DFT results

formula	symmetry	case	method	mean atomic volume [Å³/atom]	observed
KAs4O6I	P6/mmm	(0001) biaxial strain, ε = +1%	PET-OMat-S (machine-learned potential)	20.2	unstrained KAs4O6I (P6/mmm): volume = 18.35 Å³/atom (diffraction)
SnSi3C4	Amm2	+4.5% uniaxial strain along [001]	GFN1-xTB (tight binding)	11.9	-